DFT results

TlMgScI2Br4 in C2, monoclinic by r²SCAN -> minimum optical phonon frequency ω_min at the Γ point (imaginary modes negative) 29.76 1/cm, mean clamped-ion dielectric constant 3.865, zero-frequency electronic refractive index (directional average) 1.966
Zn2Al in C2/m, monoclinic by HISS -> density of states within about 0.2 eV of the Fermi energy 0.243 states/eV per atom
Y2Ni4SnSi3 in Amm2, orthorhombic by HSE06 -> density of states within about 0.2 eV of the Fermi energy 0.412 states/eV per atom
InAl2PAs2 in I-4m2, tetragonal by TM -> E_f -0.34 eV per atom
Sr2Ca2Ru4SiGe3 in I4mm, tetragonal, +0.8% biaxial strain in the (001) plane by MACE-MPA-0 (machine-learned potential) -> E_strained − E_unstrained 1.275 meV/atom, half-trace of the in-plane stress tensor (compression negative) 1.155 GPa
C5N4 in R3c, rhombohedral by r2SCAN+D3(BJ) (remark: without LO-TO splitting) -> ω_max(Γ) 2364 1/cm
Zn2SSe in P-4m2 by r²SCAN -> theoretical minimum direct band gap 2.176 eV
RuAlCl6 in R-3m, rhombohedral, +2% uniaxial strain along [0001] by r²SCAN (remark: not the ground state) -> maximum site-projected spin moment 0.765 μ_B
BaSrTe2 in R-3m, rhombohedral, +3% uniaxial strain along [11-20], other dimensions held by r²SCAN -> minimum optical phonon frequency ω_min at the Γ point (imaginary modes negative) 71.71 1/cm, mean clamped-ion dielectric constant 5.261, zero-frequency electronic refractive index (directional average) 2.294
Sr2CuZn in R3m, rhombohedral by GGA-PBEsol (remark: without LO-TO splitting) -> ω_max(Γ) 179 1/cm
WTaGe2Si2 in Amm2, orthorhombic by PET-OMat-S (machine-learned potential) -> E_f -0.18 eV per atom
ZrTi2AgIn2 in I4/mmm, tetragonal by GGA-PBEsol (remark: without LO-TO splitting) -> ω_max(Γ) 249 1/cm
Ca2Sn3O8 in C2/m, monoclinic by GGA-PBEsol -> minimum optical phonon frequency ω_min at the Γ point (imaginary modes negative) 116.3 1/cm, mean clamped-ion dielectric constant 3.758, zero-frequency electronic refractive index (directional average) 1.938
BaZnO2 in R-3m by LDA -> E_f -2.17 eV per atom
Sc2S3 in C2/m by PET-OMat-S (machine-learned potential) (remark: without LO-TO splitting) -> ω_max(Γ) 343 1/cm
In2Ga3As4Sb in R3m, +1% biaxial strain in the (0001) plane by r²SCAN -> lattice strain perpendicular to the (0001) planes -0.490 %
Ca2GeSi in Amm2 by r2SCAN-L -> density of states within about 0.2 eV of the Fermi energy 0.415 states/eV per atom, ⟨vF⟩ 3.521 10⁵ m/s
Nb2TaMo3 in Cmm2, orthorhombic by GGA-PBEsol -> longitudinal wave speed cL in a polycrystal 5.505 km s⁻¹, isotropic aggregate VS 2.672 km s⁻¹, Debye temperature ΘD from the average sound velocity 352.2 K
MgSn2BiAs in Cmc2_1, orthorhombic by TASK -> density of states within about 0.4 eV of the Fermi energy 0.268 states/eV per atom
Cu2GeSTe2 in Imm2, orthorhombic, +3% uniaxial strain along [001] by HSE06 -> cell volume per atom 24.2 Å3/atom
RbKZnSn in P2_1/m, monoclinic, +2.4% biaxial strain in the (001) plane by r2SCAN+D3(BJ)-ATM -> cell volume per atom 37.1 Å3/atom
beta-PbO in Pbcm, +0.5% biaxial strain in the (100) plane by LDA (VWN) -> theoretical minimum direct band gap 2.277 eV; vs lab value: unstrained PbO (P4/nmm): smallest direct gap = 2.84 eV (300 K, optical absorption)
HfZr3Ga4Sb4 in I4mm, tetragonal by r²SCAN (remark: without LO-TO splitting) -> ω_max(Γ) 219 1/cm
SbPSe in Immm by GGA-PBEsol -> E_f 0.16 eV per atom